Computed values

Nb2AlC MAX phase [P63/mmc]
functional: vdW-DF2
vL: 6.88 km s⁻¹
transverse sound velocity: 4.05 km s⁻¹
θ_Debye: 536 K
expt.: longitudinal speed of sound = 7.125 km/s (polycrystal, ultrasonic speeds of sound), transverse speed of sound = 4.31 km/s (by ultrasonic pulse echo, on a polycrystal), Debye temperature = 540 K (211 MAX phase, calorimetric)

Nb
functional: vdW-DF2
vL: 4.80 km s⁻¹
transverse sound velocity: 1.65 km s⁻¹
θ_Debye: 202 K
expt.: longitudinal speed of sound = 5.03 km/s (ultrasonic), transverse speed of sound = 2.09 km/s, Debye temperature = 265 K (calorimetric, Debye fit near T = 0.3 theta)

kagome Fe3Sn2
functional: vdW-DF-cx
vL: 4.84 km s⁻¹
transverse sound velocity: 2.72 km s⁻¹
θ_Debye: 360 K

Ba4Cu3Ge20 clathrate
functional: PBE+D3
vL: 4.06 km s⁻¹
transverse sound velocity: 2.14 km s⁻¹
θ_Debye: 251 K
expt.: Debye temperature = 306 K (clathrate, calorimetric, heat capacity)

Er3Al5O12 [Ia-3d]
functional: optB86b-vdW
vL: 7.19 km s⁻¹
transverse sound velocity: 4.13 km s⁻¹
θ_Debye: 619 K
expt.: Debye temperature = 630 K

PbTaSe2 [P-6m2]
functional: BEEF-vdW
vL: 3.12 km s⁻¹
transverse sound velocity: 1.58 km s⁻¹
θ_Debye: 165 K
expt.: Debye temperature = 145 K (single crystal, calorimetric, low-temperature heat capacity)

hcp Re
functional: BEEF-vdW
vL: 5.34 km s⁻¹
transverse sound velocity: 2.90 km s⁻¹
θ_Debye: 391 K
expt.: longitudinal speed of sound = 5360 m/s, or 5.36 km/s (hcp, 293 K), transverse speed of sound = 2.89 km/s (ultrasonic), Debye temperature = 430 K (hcp)

filled skutterudite CaFe4Sb12
functional: rev-vdW-DF2
vL: 4.50 km s⁻¹
transverse sound velocity: 2.57 km s⁻¹
θ_Debye: 298 K

L12 ZrRh3 [Pm-3m]
functional: PBEsol
vL: 6.04 km s⁻¹
transverse sound velocity: 3.36 km s⁻¹
θ_Debye: 450 K
expt.: Debye temperature = 436 K (calorimetric)

NiTa2O6 [P42/mnm]
functional: RPBE
vL: 5.78 km s⁻¹
transverse sound velocity: 3.14 km s⁻¹
θ_Debye: 448 K

rock-salt ZrC
functional: rev-vdW-DF2
vL: 8.26 km s⁻¹
transverse sound velocity: 5.02 km s⁻¹
θ_Debye: 703 K
expt.: longitudinal speed of sound = 8.24 km/s (298 K), Debye temperature = 587 K (diffraction)

cubic CdS [F-43m]
functional: PBEsol
vL: 4.18 km s⁻¹
transverse sound velocity: 1.91 km s⁻¹
θ_Debye: 217 K
expt.: CdS (P63mc): longitudinal speed of sound = 4.25 km/s (single crystal, low temperature, resonant Brillouin scattering), transverse speed of sound = 1.79 km/s; CdS (wurtzite, P63mc): Debye temperature = 219 K (0 K)

perovskite GdMnO3
functional: PBE
vL: 5.53 km s⁻¹
transverse sound velocity: 2.98 km s⁻¹
θ_Debye: 431 K
expt.: Debye temperature = 474 K (calorimetric, approximate, from low-temperature specific heat)

YAB (YAl3(BO3)4) [R32]
functional: r2SCAN
vL: 9.35 km s⁻¹
transverse sound velocity: 4.95 km s⁻¹
θ_Debye: 782 K
expt.: Debye temperature = 820 K (calorimetric, approximate value, from 1.5-25 K data, specific heat)

hcp Y [P63/mmc]
functional: r2SCAN
vL: 4.27 km s⁻¹
transverse sound velocity: 2.56 km s⁻¹
θ_Debye: 261 K
expt.: longitudinal speed of sound = 4280 m/s (α), transverse speed of sound = 2420 m/s (α), Debye temperature = 268 K (calorimetric, low-temperature specific heat)

alpha-Ti3AlC2
functional: r²SCAN+rVV10
vL: 9.16 km s⁻¹
transverse sound velocity: 5.73 km s⁻¹
θ_Debye: 807 K
expt.: longitudinal speed of sound = 8880 m/s (312 MAX phase), transverse speed of sound = 5440 m/s (312 MAX phase), Debye temperature = 758 K (polycrystal, from elastic constants, ultrasonic pulse-echo)